DFT results

We ran OFR2 on CaPt3Y2 [P4/mmm] (lattice parameters set to CaSc2Pt3 values) and found that its mean density of states in a window of roughly ±0.2 eV centred on E_F is 0.428 states/eV per atom.
We ran r2SCAN meta-GGA on Pd2Ti [I4/mmm] and found that its mean density of states in a window of roughly ±0.2 eV centred on E_F is 0.651 states/eV per atom and its mean Fermi speed is 3.270 10⁵ m/s.
We ran DFT-LDA on MgZrPdGa [F-43m] and found that its mean density of states in a window of roughly ±0.2 eV centred on E_F is 0.412 states/eV per atom and its mean Fermi speed is 5.525 10⁵ m/s.
When RhP [Cmcm] is calculated with HSE06 hybrid DFT, the mean density of states in a window of roughly ±0.2 eV centred on E_F is 0.359 states/eV per atom and the mean Fermi speed is 4.670 10⁵ m/s.
We ran HSE06 hybrid DFT on Co2RuV [P4/mmm] and found that its mean density of states in a window of roughly ±0.2 eV centred on E_F is 0.566 states/eV per atom, its mean Fermi speed is 4.842 10⁵ m/s, its G_VRH is 163.7 GPa, its Young's modulus E in the Hill approximation is 414.1 GPa, its C11 is 433.1 GPa and its C12 is 262.5 GPa.
Experimentally, unstrained CoPt (P4/mmm) has an ordered moment of 1.7 μB (powder, for Co, neutron diffraction). When CoPt [R-3m] (lattice parameters set to RhPt values) is calculated with optB86b-vdW, the mean density of states in a window of roughly ±0.2 eV centred on E_F is 1.100 states/eV per atom, the mean Fermi speed is 3.544 10⁵ m/s, the degree of spin polarisation around E_F is -59.77 % and the largest on-site spin moment is 1.875 μ_B.
We ran HSE06 hybrid DFT on AuNaSe2 [C2/m] and found that its mean density of states in a window of roughly ±0.2 eV centred on E_F is 0.090 states/eV per atom.
We ran r2SCAN-L on MnRu2V [P4/mmm] and found that its mean density of states in a window of roughly ±0.2 eV centred on E_F is 0.601 states/eV per atom, its mean Fermi speed is 3.583 10⁵ m/s, its degree of spin polarisation around E_F is 34.71 % and its largest on-site spin moment is 3.320 μ_B.